Calculated properties

Task: estimate the SCAN+rVV10 result for NaLaRuH₆ [F4̄3m, No. 216].
Answer: hole effective mass mh* harmonically averaged over directions 3.042 m_e

Task: estimate the LDA result for ZnNbVO₆ [Cm, No. 8] (uniaxial strain ∥ [100]: +2%, transverse dimensions constant).
Answer: hole effective mass mh* harmonically averaged over directions 2.005 m_e

Q: What does r2SCAN+rVV10 give for C₃H₃N₇S₃ [P1̄, No. 2] (3 GPa) (remark: doubtful)?
A: The hole effective mass mh* harmonically averaged over directions is 2.061 m_e.

Q: What does PBEsol give for Be₂Zn₅S₇ [R3m, No. 160]?
A: The hole effective mass mh* harmonically averaged over directions is 0.513 m_e.

Task: estimate the r2SCAN result for YBr₃ [P6₃/m, No. 176] (same cell size and shape as CeBr₃).
Answer: hole effective mass mh* harmonically averaged over directions 1.822 m_e, elastic tensor component C11 23.88 GPa, elastic tensor component C12 7.16 GPa, elastic tensor component C13 29.61 GPa and elastic tensor component C33 41.70 GPa

Q: What does PBEsol give for CsRbCaFeH6 [P3m1] (remark: doubtful)?
A: The hole effective mass mh* harmonically averaged over directions is 3.966 m_e.

Q: What does GLLB-SC give for BeHgGe₂P₄ [I4̄, No. 82]?
A: The hole effective mass mh* harmonically averaged over directions is 0.224 m_e.

Q: What does PBEsol+D3(BJ) give for C3H5AuFN [P21/m] (remark: doubtful)?
A: The hole effective mass mh* harmonically averaged over directions is 2.540 m_e.

Q: What does HSE06+D3 give for C4H3N3 [Pc] (remark: doubtful)?
A: The hole effective mass mh* harmonically averaged over directions is 6.672 m_e.

Task: estimate the PBEsol result for Hg2Zn5S7 [R3m].
Answer: hole effective mass mh* harmonically averaged over directions 0.322 m_e

Task: estimate the HLE17 result for Cs3Rb2CuSbAs [R3m].
Answer: hole effective mass mh* harmonically averaged over directions 1.476 m_e

Task: estimate the PBEsol result for Ti₃Pt₂NiSi₃ [P3m1, No. 156].
Answer: hole effective mass mh* harmonically averaged over directions 1.880 m_e, G_VRH 78.92 GPa, polycrystalline Young's modulus (Hill) 205.9 GPa, elastic tensor component C11 287.1 GPa and elastic tensor component C12 124.5 GPa

Task: estimate the r2SCAN result for AgBC₄PN₃ [R3m, No. 160] (uniaxially strained by -2.4% along [112̄0]) (remark: doubtful).
Answer: hole effective mass mh* harmonically averaged over directions 2.179 m_e

Q: What does r2SCAN+D3(BJ) give for matlockite-type BiOBr ((001) in-plane biaxial strain of -4.5%)?
A: The hole effective mass mh* harmonically averaged over directions is 1.109 m_e, the median optical transition energy E_med is 6.228 eV, the energy relative to the unstrained structure is 44.22 meV atom⁻¹ and the average in-plane stress (σxx + σyy)/2 (tensile > 0) is -7.692 GPa.

Experimentally, Bi2Te3 (R-3m) has a hole mass of 0.2 m_e (300 K), a shear modulus of 18 GPa (polycrystal, 300 K, resonant ultrasound) and a Young's modulus of 32.4 GPa (single crystal, bulk, nanoindentation).
Task: estimate the rev-vdW-DF2 result for Bi2Te3 [C2/m] (remark: doubtful: it relaxed to a cell whose proportions differ from the given one's by over 8%).
Answer: hole effective mass mh* harmonically averaged over directions 0.200 m_e, G_VRH 12.29 GPa, polycrystalline Young's modulus (Hill) 32.02 GPa, elastic tensor component C11 54.50 GPa and elastic tensor component C12 19.86 GPa

Task: estimate the r2SCAN+rVV10 result for SnGe₃Se₃Te [Pm, No. 6].
Answer: hole effective mass mh* harmonically averaged over directions 0.384 m_e